Simulation summary

| formula | symmetry | case | functional | remark | result | experiment |
|---|---|---|---|---|---|---|
| beta-NiAl | - | - | AM05 | - | N(E) within ~0.2 eV of E$_F$ 0.416 states/eV per atom; average v$_F$ 6.959 10⁵ m/s; shear modulus (VRH average) 81.15 GPa; aggregate Young's modulus Y (VRH) 211.2 GPa; C$_{11}$ 225.4 GPa; C$_{12}$ 152.7 GPa | shear modulus = 71.5 GPa (B2, 298 K), Young's modulus = 206 GPa (B2), C11 = 212 GPa (B2, single crystal, 298 K), C12 = 135.4 GPa (single crystal) |
| trigonal NbMoSe$_2$S$_2$ | P3m1, no. 156 | P3m1 atomic arrangement with 20% mixed pairs | r²SCAN+D3(BJ)-ATM+SOC | doubtful: it includes the strain energy of another functional's geometry | formation energy per atom -1.00 eV atom⁻¹ | - |
| monoclinic SrAg$_4$PbO$_4$ | C2, no. 5 | (010) in-plane biaxial strain of +1.5% | DFT-PBE | - | total energy per atom referenced to zero strain 1.829 meV per atom; average in-plane stress (tensile positive) 1.040 GPa | - |
| LaAg2In | Fm-3m | - | DFT-PBEsol | - | N(E) within ~0.2 eV of E$_F$ 0.409 states/eV per atom; average v$_F$ 6.224 10⁵ m/s | - |
| tetragonal CdSnO$_2$ | P4/nmm, no. 129 | under an applied pressure of 3 GPa | SCAN | - | N(E) within ~0.2 eV of E$_F$ 0.170 states/eV per atom | - |
| monoclinic PbWSe$_4$ | P2/m, no. 10 | - | DFT (LDA) | - | atomic volume 23.7 Å³/atom | - |
| monoclinic RuCo$_4$Si$_{10}$ | C2/m, no. 12 | under an applied pressure of 4 GPa | DFT-PBE | - | atomic volume 12.9 Å³/atom | - |
| rosiaite-type CaSb$_2$O$_6$ | - | uniaxial [1-100] strain of +2.25%, laterally clamped | GLLB-SC | - | computed band gap 5.29 eV | unstrained CaSb2O6 (layered structure, P-31m): band gap = 3.6 eV |
| orthorhombic Zr | Ibam, no. 72 | - | DFT (LDA) | - | N(E) within ~0.2 eV of E$_F$ 1.103 states/eV per atom | - |
| rhombohedral InSbSe$_2$Te | R3m, no. 160 | +2% biaxial strain in (0001), no Poisson relaxation | PBEsol+D3(BJ) | - | total energy per atom referenced to zero strain 7.230 meV per atom; average in-plane stress (tensile positive) 2.370 GPa | - |
| trigonal Nb$_2$SSe$_2$Te | P3m1, no. 156 | - | PBE+D3(BJ) | - | calculated density 6.435 g cm⁻³; mean NN distance 2.582 Å; lattice constant a 3.445 Å; length of lattice vector c 12.64 Å; average nearest-neighbor distance at the 6-coordinate Nb site 2.613 Å | - |
| KO$_3$Cl phase II | R3m, no. 160 | - | hybrid DFT (HSE06) | - | computed E$_g$^dir 6.868 eV | KO3Cl (P21/m): band gap = 8.0 eV (reflection and photoemission yield spectra) |
| cubic KTaO$_3$ | - | (001) in-plane biaxial strain of +0.8% | DFT-PBEsol | - | total energy per atom referenced to zero strain 2.288 meV per atom; average in-plane stress (tensile positive) 3.869 GPa | - |
| tetragonal W$_7$Re | P-4m2, no. 115 | - | DFT-PBE | - | formation energy per atom 0.10 eV atom⁻¹ | - |
| WMo3S4Se4 | P3m1 | +3% uniaxial strain along [11-20] | GFN1-xTB (tight binding) | doubtful: it relaxed to a cell whose proportions differ from the given one's by over 8% | total energy per atom referenced to zero strain 6.838 meV per atom; uniaxial stress (+ tensile, − compressive) 3.831 GPa | - |
| monoclinic C$_3$Si$_5$ | C2/c, no. 15 | - | PW91 | doubtful: it includes the strain energy of another functional's geometry | formation energy per atom 0.13 eV atom⁻¹ | - |
| α-quartz SiO2 | P3221 | - | GW (G0W0 from PBE) | - | computed band gap 8.70 eV | band gap = 9.0 eV (quartz, approximate) |
| tetragonal Ba$_2$ZrTiO$_6$ | P4/mmm, no. 123 | +3% biaxial strain in (100), no Poisson relaxation | DFT (LDA) | doubtful | harmonic mean of the directional hole effective masses 1.270 m_e | - |
| orthorhombic HfTa$_2$NbC$_4$ | Cmmm, no. 65 | under uniaxial strain of +1.5% in the [100] direction | DFT (LDA) | - | N(E) within ~0.2 eV of E$_F$ 0.314 states/eV per atom | - |
| rhombohedral ordered HgS$_{0.2}$Te$_{0.8}$ | R3m, no. 160 | - | SCAN | doubtful: it includes the strain energy of another functional's geometry | formation energy per atom -0.13 eV atom⁻¹ | - |
| monoclinic HfMo$_2$N$_3$ | C2/m, no. 12 | under uniaxial strain of +1.6% in the [010] direction | DFT (r2SCAN) | - | computed band gap 0.00 eV | - |
| MnNb$_{4}$C$_{2}$S$_{4}$ | P2/m | - | WC | - | N(E) within ~0.4 eV of E$_F$ 0.452 states/eV per atom; spin polarisation of the electronic states near the Fermi level -10.18 %; max. atomic spin moment m$_s$ 1.793 Bohr magnetons | - |
| cubic Tl$_2$SnCl$_6$ | Fm-3m, no. 225 | - | PET-OMAD-S (machine-learned potential) | - | atomic volume 26.8 Å³/atom | volume = 27.53 Å³/atom (diffraction) |
| WGa2 | P63/mmc | - | DFT-PBE | - | N(E) within ~0.4 eV of E$_F$ 0.646 states/eV per atom | - |